- cubic WO3: DFT (PBE) mean atomic volume 14.0 Å^3/atom [measured: WO3 (P21/c): volume 13.24 Å³/atom (diffraction)]
- Co (Fm-3m): r2SCAN meta-GGA mean atomic volume 10.8 Å^3/atom [measured: volume 11.13 Å³/atom (diffraction)]
- Zr7C3N4 (C2/m): DFT (PBE) mean atomic volume 12.5 Å^3/atom
- Co2Pt2PdNi (C2/m): DFT (PBE) mean atomic volume 13.4 Å^3/atom
- Cr6GaAl (Pm-3): MACE-MPA-0 (machine-learned potential) mean atomic volume 12.3 Å^3/atom
- FeSb (P6_3/mmc), ferromagnetic order: DFT (PBE) mean atomic volume 17.5 Å^3/atom
- BaSnCO (P3m1), under 2 GPa: DFT (PBEsol) mean atomic volume 19.7 Å^3/atom
- Rb2PbSeSO6 (R-3m): DFT (PBE) mean atomic volume 19.6 Å^3/atom
- Tb2BiO2 (I4/mmm), +3% biaxial strain parallel to (100): PET-OMat-S (machine-learned potential) mean atomic volume 21.6 Å^3/atom
- Ba2HfZrO6 (P4/mmm): SevenNet-l3i5 (machine-learned potential) mean atomic volume 15.1 Å^3/atom
- Ge3Si13 (Pm), -1.5% biaxial strain parallel to (001): Tersoff (force field) mean atomic volume 20.0 Å^3/atom
- Heusler AuAgZn2: DFT (PBE) mean atomic volume 16.1 Å^3/atom [measured: volume 15.60 Å³/atom (diffraction)]
- KYCu2O4 (Amm2): SevenNet-0 (machine-learned potential) mean atomic volume 13.8 Å^3/atom
- hexagonal BN, under uniaxial strain of +1% in the [0001] direction: optB88-vdW mean atomic volume 9.1 Å^3/atom [measured: unstrained BN (P63/mmc): volume 9.04 Å³/atom (diffraction)]
- TaNbC2 (P4/mmm): DFT (PBEsol) mean atomic volume 11.0 Å^3/atom
- InAs: PET-MAD-S 1.6+D3(BJ) (machine-learned potential) mean atomic volume 28.0 Å^3/atom [measured: volume 27.79 Å³/atom (diffraction)]
- HfTi3O8 (Cmmm), +3% biaxial strain parallel to (010): DFT (PBE) mean atomic volume 11.7 Å^3/atom
- HfNbN2 (P-6m2): PET-OMat-S (machine-learned potential) mean atomic volume 11.3 Å^3/atom
- Mn3SO6 (R3): DFT (PBEsol) mean atomic volume 9.9 Å^3/atom
- NiAs-type CrTe, ferromagnetic (0001) sheets with alternating magnetization: DFT (PBE) mean atomic volume 22.2 Å^3/atom [measured: CrTe (P63/mmc): volume 21.31 Å³/atom (diffraction)]
- CoNi3Ge4 (R3): DFT (PBE) mean atomic volume 13.0 Å^3/atom
- GaB7N8 (Imm2), under 1.5 GPa: PET-OMAD-S+D3(BJ) (machine-learned potential) mean atomic volume 9.3 Å^3/atom
- LaLuO3 (P3m1), at 8 GPa: PBE+D3(BJ) mean atomic volume 13.5 Å^3/atom
- CdZn2O3 (Cm): PET-OMat-S (machine-learned potential) mean atomic volume 13.8 Å^3/atom
- AgInI2 (I4/mcm), -1% biaxial strain parallel to (110): MACE-MPA-0 (machine-learned potential) mean atomic volume 34.6 Å^3/atom
- Hf2ZrNbO8 (P-4m2): PET-OMAD-S (machine-learned potential) mean atomic volume 10.8 Å^3/atom
- In8Se5S3 (P3m1): PBE+D3(BJ) mean atomic volume 28.3 Å^3/atom
- Mo3TiS5Se3 (P3m1): optB88-vdW mean atomic volume 19.8 Å^3/atom
- Ba2ScSbO6 (P4/mmm): DFT (PBEsol) mean atomic volume 13.8 Å^3/atom
- Y2Sc3N5 (Immm): DFT (PBE) mean atomic volume 12.9 Å^3/atom
- Th2Pd (I4/mcm): MACE-MPA-0 (machine-learned potential) mean atomic volume 26.5 Å^3/atom [measured: volume 26.55 Å³/atom (diffraction)]
- Ag2Zn (I4/mmm): DFT (PBE) mean atomic volume 16.7 Å^3/atom